DFT results

orthorhombic CoFe(100) in No. 65 (9.7 Å slab) was studied in PBEsol, where its work function Φ equals 4.20 eV.

Within LDA, a two-dimensional (2D) nanosheet of hexagonal MoPBr in No. 186 (number of layers: 1) is found to have a calculated minimum direct band gap of 0.299 eV.

A two-dimensional (2D) nanosheet of PtPdSe2S2 was studied in PBE (remark: doubtful), where its valence band maximum below the vacuum level equals 5.68 eV.

orthorhombic Ag2CuSn in No. 31 was studied in MACE-MPA-0 (machine-learned potential), where its E_form equals 0.04 eV/atom.

Hg_Au in cubic RbAu in No. 221 (1 out of 16) was studied in r2SCAN (remark: doubtful), where its net spin magnetisation per cell equals 0.247 Bohr magnetons and its maximum atom-resolved spin moment equals 0.028 Bohr magnetons.

Within HSE06, trigonal Ga2AlN3(11-20) in No. 156 (9.5 Å slab) is found to have a calculated VBM–CBM gap of 2.96 eV. Experiment gives Ga2AlN3 (alloy, P63mc) a band gap of 4.09 eV (film, photoluminescence peak).

Within PBE, the (110) surface of Li2O in Fm-3m (8.2 Å film) is found to have a surface energy σ of 0.93 J/m2.

rhombohedral B2AsSb in No. 160 was studied in PBE, where its lattice constant a equals 3.577 Å and its c-axis lattice parameter equals 17.55 Å.